Computed values

Crystal; Symmetry; System; Theory; Remark; Calculated electronic band gap [eV]; expt.
GaAl3N3P; Cm; -; HSE06; -; 0.59; -
CdGa2Te4; R-3m; -; HSE06+D3(BJ); doubtful; 0.34; -
CuPt-ordered Ga0.5Al0.5As; -; -; HSE06; -; 1.75; -
BeZnSeTe; Pmm2; under uniaxial strain of +2.4% in the [001] direction; LDA; -; 1.25; -
ScB4N5; I-4m2; same cell size and shape as AlB4N5; LAK; -; 0.47; -
Mg6S5Te; Cm; -; HSE06; -; 2.67; -
beta-Ga2O3; C2/m; uniaxial strain ∥ [010]: +2%, transverse dimensions constant; GW (G₀W₀@r2SCAN); -; 4.33; unstrained Ga2O3 (monoclinic beta, C2/m): band gap 4.56 eV (ceramic, UV-vis absorption)
MgCd2STe2; P3m1; -; PBEsol+SOC; -; 0.45; -
Sr2Ag2AsPO8; Amm2; -; DD-RSH-CAM; -; 5.47; -
CdBeZn2S4; R3m; -; HSE06; -; 2.92; -
HfNb2Au; P4/mmm; -; HISS; -; 0.00; -
CoB; Pnma; +1.6% equibiaxial strain in (001), other strain components zero; WC; -; 0.00; unstrained CoB (Pnma): band gap 0 eV (a metal, no gap)
CsLi2As; R-3m; -; r2SCANh; -; 1.36; -
BaZrS3; R-3c; -; r2SCANh; -; 1.79; BaZrS3 (distorted perovskite, Pnma): band gap 1.81 eV (ceramic, 300 K, photoluminescence)
ordered CdS0.8Se0.2; R3m; -; r2SCAN+rVV10; -; 1.12; -
CdCN2; R-3m; -1% biaxial strain in the (0001) plane; r²SCAN; -; 2.82; -
Mn3Al; Fm-3m; -; HSE06; not the ground state; 0.00; -
In6PSb3As2; C2; -; r2SCAN+D3(BJ); -; 0.17; -
Ba3Mn2O5; Immm; -; r2SCAN+rVV10; not the ground state; 0.00; -
LaGd2In; P4/mmm; -; PBEsol; not the ground state; 0.00; -
MgPd2Ga; Cmcm; -; SG4; -; 0.00; -
Pt2B; P63/mmc; +2.25% biaxial strain parallel to (0001); HISS+SOC; -; 0.00; -
ordered Al0.5In0.5Ni; P63/mmc; -; HSE12; -; 0.00; -
SrCaAl; P4/nmm; same cell size and shape as SrCaZn; r²SCAN; -; 0.00; -
BaNi2SbAs; I4mm; -; HSE06; -; 0.00; -
GeSi2; I41/amd; at 1 gigapascals; TASK; -; 0.86; -
γ-TiCu; P4/nmm; +2.4% biaxial strain parallel to (100); optB88-vdW; -; 0.00; -
TiGeSi2O8; Immm; -1.6% biaxial strain parallel to (001); DSH; -; 5.05; -
CaMgSe2; P4/mmm; -; HSE06; -; 2.14; -
Cu2Te; P43212; -; PBEsol+U; -; 0.47; Cu2Te (hexagonal): band gap 1.1 eV (300 K, direct, uncertain)
AlBN2; Pm; under uniaxial strain of +2% in the [100] direction; rMGGAC; -; 2.19; -
Ba2ZnO3; Immm; -; r²SCAN; -; 1.24; -